Calculations on HfSe2 (P63mc) with PBE+D3(BJ) yield an elastic tensor component C33 of 42.70 GPa, an elastic tensor component C44 of 8.48 GPa and a ν (Hill average) of 0.245.
With PET-MAD-S 1.6 (machine-learned potential), we obtain for W4GaTe8 (F-43m) a lowest optical phonon frequency at Γ (imaginary shown as negative) of 66.96 cm⁻¹.
With LDA, we obtain for chalcopyrite MgSiP2 (I-42d) ((001) plane strained biaxially by +1.5%) an electron band mass of 0.36 m_e.
Calculations on Sn4SSe5Te2 (P3m1) ((0001) plane strained biaxially by +3%) with PBE+D3(BJ) yield a relative change in the (0001) interplanar spacing of -4.288 %.
Calculations on SnSi2 (Fm-3m) with GFN1-xTB (tight binding) yield an energy relative to the Cm phase of 744.0 meV atom⁻¹.
Calculations on elpasolite K2NaAlF6 (biaxially strained by +2% in the (111) plane, cell otherwise fixed) with PBE yield a calculated E_g^dir of 6.545 eV.
With PBE+U, we obtain for LiFeP2O7 (P2_1) a net spin moment of 0.45 μ_B/atom.
Calculations on ordered Ga0.25Al0.75N (P3m1) ((0001) plane strained biaxially by -1.5%) with PET-MAD-S 1.6 (machine-learned potential) yield an average volume per atom of 10.4 Å^3/atom.
Calculations on ordered Mg0.5Zn0.5O (P3m1) (+3% [11-20] uniaxial strain) with PBEsol yield a lattice parameter a of 3.263 Å, a unit-cell edge length c of 5.072 Å, a volumetric mass density of 4.235 g/cc, an avg. NN distance r_NN of 1.978 Å, a d_min(Zn–first shell) of 1.986 Å and a longest Zn bond length in the first coordination shell of 1.989 Å.
Calculations on cubic perovskite KTaO3 with SCAN yield an average volume per atom of 12.6 Å^3/atom. Experimentally, it has a volume of 12.69 Å³/atom (298 K, diffraction).
Calculations on ZrSnS4 (P-3m1) (on the lattice of TiSnS4) with HSE06 yield a calculated E_g^dir of 2.031 eV.
With PW91, we obtain for ScVPSb (P6_3mc) (remark: doubtful) an electronic DOS in a window of about ±0.2 eV centered on the Fermi energy of 0.344 states/eV per atom.
With CHGNet 0.3.0 (machine-learned potential), we obtain for Fe2CoPt2Ir3 (Pmm2) an average volume per atom of 13.6 Å^3/atom.
Calculations on MoAg (Cmmm) (biaxially strained by +1.6% in the (001) plane, cell otherwise fixed) with MACE-MPA-0 (machine-learned potential) yield an E(ε) − E(0) of 12.68 meV atom⁻¹ and an average in-plane stress (tensile positive) of 7.304 GPa.
Calculations on Sc2O3 (P-3m1) with r²SCAN yield an average volume per atom of 11.0 Å^3/atom. When Sc2O3 (Ia-3) is measured, the volume is 11.96 Å³/atom (diffraction).
With BLYP, we obtain for TaW7 (C2/m) ((001) plane strained biaxially by -1.5%) an electronic DOS in a window of about ±0.2 eV centered on the Fermi energy of 0.423 states/eV per atom.